Simulation summary

compound	symmetry	theory	result	expt.
B2NP	P-3m1	rev-vdW-DF2	mean atomic volume 11 Å3/atom	-
matlockite-type BaFBr	P4/nmm	PET-MAD-S 1.6 (machine-learned potential)	mean atomic volume 26 Å3/atom	volume = 25.20 Å³/atom (diffraction)
Al1 As3 Sc2	P-6m2, no. 187	DFT-PBEsol	ΔH$_{f}$ -0.9 eV atom⁻¹	-
C1 Ti1	P6$_{3}$mc, no. 186	MACE-MPA-0 (machine-learned potential)	mean atomic volume 11 Å3/atom	C1 Ti1 (Fm-3m): volume = 10.13 Å³/atom (diffraction)